DFT results

1. NbSe2IBr (P-1), atomically thin sheet, 4 layers: r2SCAN+rVV10 (remark: doubtful: the result may have an error that comes from the set-up or the analysis) electron effective mass m* 0.85 m_e
2. LaCoGe3 (I4mm): GGA-PBEsol average volume per atom 18.1 Å3/atom; vs observed: volume 18.67 Å³/atom (diffraction)
3. TiFe4In (F-43m), neutral Ti-on-In antisite, 24-atom cell: r²SCAN (remark: doubtful) electronic DOS in a window of about ±0.4 eV centered on the Fermi energy 0.647 states/eV per atom, DOS spin polarization near EF -24.51 %, M_tot per cell 30.13 μB, maximum spin magnetic moment on a single atom 2.481 μB
4. Ti3Sn (Pm-3m), beryllium on the tin site (Be(Sn)), 1 in 8: LDA electronic DOS in a window of about ±0.4 eV centered on the Fermi energy 1.343 states/eV per atom